## IrSi (P213)
SevenNet-0 (machine-learned potential) results
heat of formation: -0.63 eV atom⁻¹
measured: IrSi (Pnma): formation enthalpy = -129 kJ/mol

## HfZr3O8 (P-4m2), -2.4% biaxial strain in the (001) plane
rSCAN results
electron effective mass: 0.97 m_0

## AgRu (Cmmm)
revPBE results
density of states within about 0.2 eV of the Fermi energy: 1.197 states/eV per atom
average Fermi velocity: 4.004 10⁵ m/s
near-EF spin polarization: 6.71 %
highest spin moment of any atom: 0.689 Bohr magnetons

## ZrCoTlF₇ (Cmcm)
r2SCAN meta-GGA results
highest spin moment of any atom: 2.770 Bohr magnetons

## InAu₂ (P6₃/mmc)
optB88-vdW results
density of states within about 0.2 eV of the Fermi energy: 0.271 states/eV per atom

## PdNiCo2Sn4 (P-3m1)
SevenNet-l3i5 (machine-learned potential) results
arithmetic mean of the Voigt and Reuss shear moduli: 22.71 GPa
VRH-averaged elastic modulus E: 64.01 GPa
elastic tensor component C11: 134.0 GPa
elastic tensor component C12: 117.8 GPa
elastic tensor component C13: 98.77 GPa
elastic tensor component C33: 158.0 GPa

## Li2PNbS6 (R3), -1% uniaxial strain along [1-100]
PBE0@PBE results
remark: doubtful: the k-points may have missed a band edge, or a crossing of bands
calculated electronic band gap: 2.08 eV

## spinel CdAl2O4 (Fd-3m), +1.6% uniaxial strain along [001], other dimensions held
HSE06@PBE results
calculated electronic band gap: 4.30 eV